Pt4PdCu4 (#139) | PET-OMAD-S (machine-learned potential) | incompressibility: 209 GPa
SnZnS2, In(Zn) in a sheet, 1-in-8 replacement | AM05 (remark: doubtful) | electron affinity (EA): 4.64 eV
In2S3 (#8), sheet, 1L nanosheet | r²SCAN+D3(BJ) | calculated Eg (direct): 2.028 eV; vs experiment: bulk In2S3 (β, I41/amd): smallest direct gap = 2.03 eV (300 K, optical)
Rh3NiZn4 (#123) | r²SCAN | unit-cell parameter a: 2.966 Å | unit-cell edge length c: 11.71 Å
Pt4Sn (#87), (101) facet, 10.2 Å slab | HSE06 | calculated band-gap energy: 0.00 eV
SrNi4In2 (#140) | SevenNet-0 (machine-learned potential) | mean atomic volume: 17.6 Å^3/atom
ScVFe4 (#216), Lu(Sc), 1-in-4 replacement | r²SCAN (remark: doubtful) | substitution energy E_sub: 0.34 eV
Rb3LuP2O8 (P-3m1), neutral Rb vacancy (7-fold site), 42-atom cell, from the pure elements | HSE06 (remark: doubtful: it includes the strain energy of another functional's geometry) | energy of formation: 4.96 eV
TiMoCu (P4/nmm), (100) surface, 6.2 Å film | LDA | calculated band-gap energy: 0.00 eV
Ca2Cu4Si3P (#99), As(P), 1-in-4 replacement | MACE-MPA-0 (machine-learned potential) | substitution energy E_sub: 0.19 eV
Cs2ThCl6 (#225) | PBEsol | heat of formation: -2.21 eV per atom; vs experiment: Cs2ThCl6 (P-3m1): formation enthalpy = -2128 kJ/mol (298 K, solution calorimetry in hydrochloric acid)
NaHf2VF11 (#12), Br(F) (site 1 of 5), 1-in-22 replacement | PBEsol | substitution energy E_sub: 3.65 eV
La6In2GaGe (#22) | HSE06 (remark: doubtful: it includes the strain energy of another functional's geometry) | ΔE_mix vs. Fmmm La3InGa and Fmmm La3InGe: -4.61 meV atom⁻¹
BaCaAu2Bi2 (#12) | PBEsol | mean atomic volume: 28.4 Å^3/atom
NiAs-type TiSe | optB88-vdW | DOS within ~0.4 eV of EF: 0.738 states/eV per atom
Zr5TiN6 (#12), neutral Ti(Zr) (site 3 of 3), 36-atom cell, chemical potentials of the pure elements | r²SCAN | energy of formation: 0.28 eV